First-principles data

[DFT-HSE06] zirconium gold aluminum silicide Zr₃AuAl₃Si₂ (P-62m, #189): volume = 17.3 Å³/atom
[DFT-PBEsol] calcium zinc silver silicide CaZnAgSi₂ (I-4m2, #119): volume = 17.9 Å³/atom
[HISS] SnCd₃S₂Se₂ (R3m, #160): volume = 22.4 Å³/atom
[r2SCAN+rVV10] iron cobalt germanide Fe₂CoGe (P4/mmm, #123), under biaxial strain of +1% in the (100) plane: volume = 12.1 Å³/atom
[MACE-MPA-0 (machine-learned potential)] SnGe2SiSe8 (P-4): volume = 29.7 Å³/atom
[OFR2] NiB2 (P63/mmc): volume = 8.0 Å³/atom
[DFT-HSE06] Sb₂GaP₃ (R3, #146): volume = 25.2 Å³/atom
[SevenNet-l3i5 (machine-learned potential)] Mo₂Si₃C₅ (R3m, #160), under uniaxial strain of -1.5% in the [0001] direction: volume = 11.3 Å³/atom
[SOGGA11] intermetallic Nb₂Mo₄IrGa (Pm, #6): volume = 15.8 Å³/atom
[HSEsol] WTiZrSnS₈ (P-1, #2): volume = 21.3 Å³/atom
[DFT (LDA)] intermetallic TiAu₂Al (Fm-3m, #225): volume = 15.9 Å³/atom
[DFT-PBEsol] NaCl-type CdS, under uniaxial strain of +3% in the [001] direction: volume = 19.9 Å³/atom; vs measured: unstrained CdS (F-43m): volume 24.81 Å³/atom (diffraction)
[DFT-PBEsol] niobium molybdenum oxide Nb₂MoO₈ (P1, #1): volume = 13.9 Å³/atom
[SOGGA11] zinc thallium tin phosphide ZnTl₂SnP₄ (I-42m, #121): volume = 25.3 Å³/atom
[DFT-r2SCAN] indium gallium nitride In₂GaN₃ (Cmc2₁, #36): volume = 14.1 Å³/atom
[TM] GaAl4As2Bi3 (I-4m2): volume = 27.7 Å³/atom
[DFT (LDA)] Li2CaOSe (P4/mmm): volume = 14.6 Å³/atom
[rev-vdW-DF2] LaRh₂B₂O (I4/mmm, #139): volume = 12.8 Å³/atom
[DFT-r2SCAN] intermetallic V₂Ga₃ (C2/m, #12): volume = 14.3 Å³/atom
[DFT-PBEsol] HfSi₂GeO₈ (Cmmm, #65): volume = 9.4 Å³/atom
[DFT-r2SCAN] Ga2Se3 (I41md), -1.2% biaxial strain in the (001) plane: volume = 27.6 Å³/atom; vs measured: unstrained Ga2Se3 (Cc): volume 24.56 Å³/atom (diffraction)
[DFT-PBEsol] aluminum bismuth oxide AlBiO₂ (C2/m, #12): volume = 13.6 Å³/atom
[r2SCAN+SOC] gold copper fluoride AuCuF₆ (R-3, #148): volume = 14.1 Å³/atom
[PET-OMAD-S (machine-learned potential)] Cu₃Sc₃SiSe₈ (P-4, #81), under biaxial strain of -2.4% in the (001) plane: volume = 23.6 Å³/atom